Computed values

crystal, space group, method, result, expt.
Ba2VSi2O8, P4bm, hybrid DFT (HSE06), "computed smallest direct band-gap energy Eg,dir 4.14 eV", -
Bi3O4Br, Pnna, hybrid DFT (HSE06), "computed smallest direct band-gap energy Eg,dir 3.59 eV; computed band gap including spin-orbit coupling 3.32 eV; computed smallest same-k valence-to-conduction gap with SOC 3.32 eV", -
ThBa2S4, Pbam, hybrid DFT (HSE06), "computed smallest direct band-gap energy Eg,dir 3.38 eV; computed band gap including spin-orbit coupling 3.31 eV; computed smallest same-k valence-to-conduction gap with SOC 3.34 eV", -
zinc sulfide (ZnS), P3m1, hybrid DFT (HSE06), "computed smallest direct band-gap energy Eg,dir 3.41 eV; computed band gap including spin-orbit coupling 3.39 eV", "ZnS (cubic, F-43m): band gap 3.8 eV (single crystal); ZnS (β, F-43m): band gap 3.54 eV (300 K)"
Hg3(SO4)2(OH)2·H2O, C2/c, hybrid DFT (HSE06), "computed smallest direct band-gap energy Eg,dir 3.68 eV; computed band gap including spin-orbit coupling 3.53 eV; computed smallest same-k valence-to-conduction gap with SOC 3.60 eV", -
Ni2KSe3, R-3m, hybrid DFT (HSE06), "computed smallest direct band-gap energy Eg,dir 1.06 eV; computed band gap including spin-orbit coupling 0.97 eV", -
PuMnCsI6, P312, hybrid DFT (HSE06), "computed smallest direct band-gap energy Eg,dir 2.90 eV", -
monoclinic Ag2Mo2O7, P21/c, hybrid DFT (HSE06), "computed smallest direct band-gap energy Eg,dir 3.23 eV; computed band gap including spin-orbit coupling 3.12 eV", "Ag2Mo2O7 (P-1): smallest direct gap 2.71 eV (diffuse reflectance), band gap 2.63 eV (diffuse reflectance)"
C10H14N8O2, P-1, r2SCAN+rVV10, "computed smallest direct band-gap energy Eg,dir 1.91 eV", -
Zn2Si2SbAs3, C2, GW (G0W0 from r2SCAN), "computed smallest direct band-gap energy Eg,dir 1.50 eV; QP weight at the VBM 0.78; quasi-particle pole strength at the conduction band bottom 0.79; computed band gap including spin-orbit coupling 1.41 eV; computed smallest same-k valence-to-conduction gap with SOC 1.41 eV", -
C19H16N2O2, P-1, hybrid DFT (HSE06), "computed smallest direct band-gap energy Eg,dir 3.50 eV; computed band gap including spin-orbit coupling 3.48 eV", -
HgIn2S4, Fd-3m, hybrid DFT (HSE06), "computed smallest direct band-gap energy Eg,dir 1.69 eV; computed band gap including spin-orbit coupling 1.42 eV; computed smallest same-k valence-to-conduction gap with SOC 1.66 eV", "smallest direct gap 1.75 eV (optical reflection), band gap 1.67 eV (10 K, optical transmission)"
C11H9N3O2S, P2_1, hybrid DFT (HSE06), "computed smallest direct band-gap energy Eg,dir 1.89 eV; computed band gap including spin-orbit coupling 1.71 eV", -
Mn2Ac2O3Se2, I4/mmm, DFT (r2SCAN), "computed smallest direct band-gap energy Eg,dir 1.77 eV; computed band gap including spin-orbit coupling 1.48 eV", -
Cu3CsS2, P-3m1, hybrid DFT (HSE06), "computed smallest direct band-gap energy Eg,dir 2.86 eV; computed band gap including spin-orbit coupling 2.59 eV", -
TiAl4O8, C2/m, GW (G0W0 from r2SCAN), "computed smallest direct band-gap energy Eg,dir 5.20 eV; QP weight at the VBM 0.76; quasi-particle pole strength at the conduction band bottom 0.76", -
Cs3PaF8, I4/mmm, hybrid DFT (HSE06), "computed smallest direct band-gap energy Eg,dir 6.77 eV; computed band gap including spin-orbit coupling 6.55 eV; computed smallest same-k valence-to-conduction gap with SOC 6.57 eV", -
VRb2F6, Immm, hybrid DFT (HSE06), "computed smallest direct band-gap energy Eg,dir 3.32 eV", -
beta-lithium phosphate, Pmn2_1, hybrid DFT (HSE06), "computed smallest direct band-gap energy Eg,dir 8.13 eV; computed band gap including spin-orbit coupling 8.01 eV", "Li3PO4 (Pnma): optical gap 8.37 eV (single crystal, 78 K, optical absorption edge at K = 100 cm-1); Li3PO4 (γ, Pnma): band gap 8.0 eV (single crystal)"
Rb3AgMo2O8, P-3m1, hybrid DFT (HSE06), "computed smallest direct band-gap energy Eg,dir 5.06 eV; computed band gap including spin-orbit coupling 4.93 eV", -
Ra2P2S6, P21/c, hybrid DFT (HSE06), "computed smallest direct band-gap energy Eg,dir 4.34 eV; computed band gap including spin-orbit coupling 4.17 eV; computed smallest same-k valence-to-conduction gap with SOC 4.33 eV", -
AlMn3RbO8, Cm, hybrid DFT (HSE06), "computed smallest direct band-gap energy Eg,dir 3.26 eV", -
AuYBaSeS2, Cmcm, hybrid DFT (HSE06), "computed smallest direct band-gap energy Eg,dir 2.37 eV; computed band gap including spin-orbit coupling 2.26 eV; computed smallest same-k valence-to-conduction gap with SOC 2.36 eV", -
NaBiWO8Se, I-4, hybrid DFT (HSE06), "computed smallest direct band-gap energy Eg,dir 5.14 eV; computed band gap including spin-orbit coupling 4.22 eV; computed smallest same-k valence-to-conduction gap with SOC 4.36 eV", -